First-principles data

DFT (PBEsol) gives a (110) thin film of Ru$_{2}$Co$_{2}$NiSi$_{10}$ (film thickness ~9 Å, plane indexed on the ordered lattice, W replacing the outermost Co atoms) an average nearest-neighbour interatomic distance of 2.326 Å, a vertical distance between the top and bottom atoms of 8.834 Å and a distance from a substituted site to the nearest host atom in the film of 2.392 Å. r²SCAN+D3(BJ) predicts that a neutral vacant S site (site 5 of 6) in TiMo$_{3}$S$_{6}$Te$_{2}$ (space group P1) (24-atom cell, chemical potentials of the pure elements) has a formation energy of 3.71 eV. HSE06 hybrid DFT gives a neutral vacant Zn site (9-fold site) in Ni$_{2}$Zn$_{3}$Sn$_{2}$ (space group P6$_{3}$/mmc) (simulation box of 42 atoms) a density of states N(E) averaged over approximately E$_{F}$ ± 0.4 eV of 0.236 states/eV per atom. PET-MAD-S 1.6 (machine-learned potential) gives the (010) surface of Al3B2P4As (space group Cm) (7.1 Å film) a surface energy of 0.91 J/m². HSE06 hybrid DFT predicts that CuAlO$_{2}$ (space group Cmcm) has a theoretical E$_{gap}$ of 3.50 eV. DFT (PBEsol) gives a (001) thin film of FeAs (roughly 9 Å in thickness, outermost As sites occupied by Bi) a magnetization M of 0.72 μ_B/atom. DFT (PBEsol) gives the (11-20) facet of Ca$_{2}$AuO$_{2}$Br (space group R-3m) (7.5 Å thick film) an ionization potential of 4.27 eV. r2SCAN meta-GGA predicts that CuAg$_{3}$In$_{4}$Te$_{8}$ (space group R3m) has a density of states N(E) averaged over approximately E$_{F}$ ± 0.4 eV of 0.156 states/eV per atom and a mixing energy relative to CuInTe$_{2}$ and AgInTe$_{2}$ in the R3m structure of 0.223 meV atom⁻¹. r2SCAN meta-GGA predicts that Y2GeO5 (space group C2/c) has a cell length a of 14.88 Å, a cell length b of 6.838 Å, a lattice parameter c of 10.47 Å and a β (conventional cell) of 121.9 deg. When it is measured, b = 6.829 Å (300 K, powder XRD, on the paper's own axes). r2SCAN meta-GGA gives MnAl (space group Pm-3m) a density of states N(E) averaged over approximately E$_{F}$ ± 0.4 eV of 0.511 states/eV per atom, a spin polarization around the Fermi energy of -38.34 % and a highest spin moment of any atom of 3.374 μ_B. When MnAl (τ, P4/mmm) is measured, the ordered moment is 1.94 μB (for Mn). r2SCAN meta-GGA predicts that Si incorporated on the Ga sublattice in a sheet of Mn$_{2}$Ga$_{2}$Se$_{5}$ (25% Si doping) (remark: not the ground state) has a density of states N(E) averaged over approximately E$_{F}$ ± 0.4 eV of 0.144 states/eV per atom, a spin polarization around the Fermi energy of -22.53 %, a cell spin magnetic moment of 19.77 μ_B and a highest spin moment of any atom of 4.543 μ_B. r2SCAN meta-GGA gives a (311) thin film of AuAl$_{2}$ (roughly 13 Å in thickness, outermost Al sites occupied by Ga) a density of states N(E) averaged over approximately E$_{F}$ ± 0.2 eV of 0.421 states/eV per atom. r2SCAN meta-GGA predicts that ordered Cs$_{0.4}$Li$_{0.6}$At (space group C2/m) has a formation enthalpy of -1.57 eV atom⁻¹. r2SCAN meta-GGA gives a neutral Cr vacancy (site 2 of 2) in Ba3Cr2S6 (space group R-3c) (44-atom cell) (remark: not the ground state) a theoretical widest band gap in the vicinity of the Fermi level of 1.072 eV and a theoretical E$_{LUMO}$ − E$_{HOMO}$ of 0.000 eV. r2SCAN meta-GGA gives the (1 0 0) facet of Nb$_{2}$Au (space group P4/nmm) (5.0 Å thick film) a work function of 3.81 eV. DFT (PBEsol) gives Zn substituting for Ga in Ga2Te5 (space group I4/m) (6.25% Zn) a theoretical widest band gap in the vicinity of the Fermi level of 0.697 eV and a theoretical E$_{LUMO}$ − E$_{HOMO}$ of 0.000 eV. In experiments on Ga2Te5 (I4/m), the smallest direct gap is 1.36 eV (film, optical absorption corrected for scattering). sX-LDA predicts that CsSnTe2S (space group P-1) has a theoretical widest band gap in the vicinity of the Fermi level of 1.100 eV and a theoretical E$_{LUMO}$ − E$_{HOMO}$ of 1.100 eV. MACE-MPA-0 (machine-learned potential) predicts that K substituting for Hf (15-fold site) in Hf5Si3 (space group P63/mcm) (1 in 20) has a ΔE$_{sub}$ of 4.38 eV. r²SCAN+SOC gives Sr$_{2}$PtZn (space group P2$_{1}$/m) (remark: doubtful: it includes the strain energy of another functional's geometry) a formation enthalpy of -0.62 eV atom⁻¹. vdW-DF3-opt2 predicts that a neutral vacant Ag site (site 2 of 3) in Sr$_{2}$Ag$_{4}$ZnSn$_{3}$ (space group P-4m2) (30-atom cell, chemical potentials of the pure elements) (remark: doubtful: it includes the strain energy of another functional's geometry) has a formation energy of 0.75 eV. HSE06+D3 predicts that Sb incorporated on the Bi sublattice in tetradymite (Bi$_{2}$Te$_{2}$S) (1/14 substitution) has a cell length a of 4.230 Å, a lattice parameter c of 30.37 Å, a doped-site bond distance d$_{avg}$, averaged over the 6 nearest neighbours of 2.976 Å and a relative change in mean atomic volume of -0.230 %. r2SCAN meta-GGA predicts that PtNi$_{2}$Cu$_{3}$ (space group Cm) (remark: doubtful: a missing or small moment may come from starting with too little spin, or none) has a density of states N(E) averaged over approximately E$_{F}$ ± 0.2 eV of 0.939 states/eV per atom. BEEF-vdW predicts that the (0 1 0) facet of HgZn$_{2}$S$_{3}$ (space group Fdd2) (17.6 Å thick film) has a theoretical minimum vertical band gap of 1.449 eV. HSE06 hybrid DFT predicts that the (001) surface of Li2O (space group P42/mnm) (9.2 Å film) has a conduction band minimum below the vacuum level of 1.37 eV. HSE06 hybrid DFT gives a neutral Cu interstitial in Li2CaThTe4 (space group P2/m) (32-atom cell) a theoretical widest band gap in the vicinity of the Fermi level of 1.414 eV and a theoretical E$_{LUMO}$ − E$_{HOMO}$ of 0.000 eV. DFT (PBEsol) predicts that Fe$_{5}$CoNi$_{4}$ (space group P4/m) has a lowest optical phonon frequency at Γ (imaginary shown as negative) of 173.3 cm-1. r2SCAN meta-GGA predicts that a neutral vacant Zr site (site 2 of 4) in HfZr$_{4}$TiN$_{6}$ (space group P3m1) (simulation box of 36 atoms) has a density of states N(E) averaged over approximately E$_{F}$ ± 0.4 eV of 0.312 states/eV per atom. DFT (PBEsol) gives BaAgSbSe$_{3}$ (space group P2$_{1}$/m) (remark: doubtful) a harmonic mean of the directional hole effective masses of 0.862 m₀. PET-OMAD-S (machine-learned potential) predicts that Zr4Se7S (space group R3m) has a polycrystalline shear modulus in the Voigt-Reuss-Hill approximation of 24.18 GPa, a VRH-averaged elastic modulus E of 59.74 GPa, a mixing energy relative to ZrS$_{2}$ and ZrSe$_{2}$ in the Fd-3m structure of -0.256 meV atom⁻¹, a Poisson's ratio from the Hill-averaged bulk and shear moduli of 0.235, a polycrystalline longitudinal sound velocity of 3.611 km s⁻¹ and a shear sound speed (polycrystalline) of 2.124 km s⁻¹. DFT (PBEsol) gives La$_{2}$BiSbO$_{4}$Te$_{2}$ (space group Amm2) a harmonic mean of the directional hole effective masses of 0.745 m₀, a polycrystalline shear modulus in the Voigt-Reuss-Hill approximation of 34.74 GPa, a VRH-averaged elastic modulus E of 89.97 GPa, a frequency of the highest optical mode at Γ in the computed cell of 505.4 cm-1, a mixing energy relative to LaBiO$_{2}$Te and LaSbO$_{2}$Te in the I4mm structure of -9.038 meV atom⁻¹ and a Poisson's ratio from the Hill-averaged bulk and shear moduli of 0.295. vdW-DF3-opt2 predicts that the (0 1 0) facet of Sc$_{4}$CP$_{2}$ (space group Pbam) (15.5 Å thick film) has a density of states N(E) averaged over approximately E$_{F}$ ± 0.2 eV of 0.880 states/eV per atom. rVV10 predicts that Hf$_{2}$Ta$_{2}$Se$_{2}$TeS$_{5}$ (space group Cm) has a mean atomic volume of 23.3 Å³ per atom.